First-principles data

## LiAu3Sn4 (P6_3mc, hexagonal)
r²SCAN results
atomic volume: 22.9 Å³ per atom
experimental value: volume = 22.36 Å³/atom (diffraction)

## Zr2Te3 (R-3, rhombohedral)
r²SCAN results
atomic volume: 28.9 Å³ per atom

## Ce2PH4 (R-3m)
r2SCAN+D4 results
atomic volume: 13.2 Å³ per atom

## ScNb3C4 (C2/m, monoclinic)
r²SCAN results
atomic volume: 11.4 Å³ per atom

## BiPt2Te3 (P3m1, trigonal)
r2SCAN+rVV10 results
atomic volume: 25.3 Å³ per atom

## In3AsSe2S (Cm, monoclinic)
r2SCAN+rVV10 results
atomic volume: 28.7 Å³ per atom

## ZnIn2SnSb4 (I-42m)
r²SCAN results
atomic volume: 33.4 Å³ per atom

## V4Pd5 (I4/mmm)
r²SCAN results
atomic volume: 14.4 Å³ per atom

## Na2Ni3O5 (P-1, triclinic)
HSE results
atomic volume: 9.5 Å³ per atom

## K2Te2 (P6_3/mmc, hexagonal)
r²SCAN results
atomic volume: 42.1 Å³ per atom
experimental value: volume = 42.70 Å³/atom (diffraction)

## HgCd4Te5 (R3m)
r²SCAN results
atomic volume: 35.3 Å³ per atom

## CaSn2As2 (R-3m, rhombohedral)
vdW-DF-cx results
atomic volume: 25.8 Å³ per atom

## Mn6Ga2C (P4/mmm, tetragonal)
r²SCAN results
atomic volume: 13.3 Å³ per atom

## ScZr2N2 (Immm, orthorhombic)
r²SCAN results
atomic volume: 14.5 Å³ per atom

## Mg4Ta6O19 (I23, cubic)
r2SCAN+rVV10 results
atomic volume: 11.8 Å³ per atom

## InSbSe (C2/m, monoclinic)
r²SCAN results
atomic volume: 31.5 Å³ per atom

## BaHf15O31 (P1)
PBE0 results
atomic volume: 12.1 Å³ per atom

## WMn2B4 (Immm, orthorhombic)
GGA-PBEsol results
atomic volume: 8.3 Å³ per atom

## Ta11W5 (Pm)
r2SCAN+rVV10 results
atomic volume: 17.1 Å³ per atom

## Pt5Ge (C2/m, monoclinic)
r²SCAN results
atomic volume: 15.3 Å³ per atom

## Ba2MgTe3 (Pnma, orthorhombic)
r²SCAN results
atomic volume: 38.0 Å³ per atom

## cubic Hf3N4
r2SCAN+rVV10 results
atomic volume: 10.7 Å³ per atom
experimental value: volume = 10.75 Å³/atom (diffraction)

## Ca5Ge3 (I4/mcm, tetragonal)
r²SCAN results
atomic volume: 27.4 Å³ per atom
experimental value: volume = 27.69 Å³/atom (diffraction)

## SnS2 (Fdd2, orthorhombic)
r2SCAN+rVV10 results
atomic volume: 30.4 Å³ per atom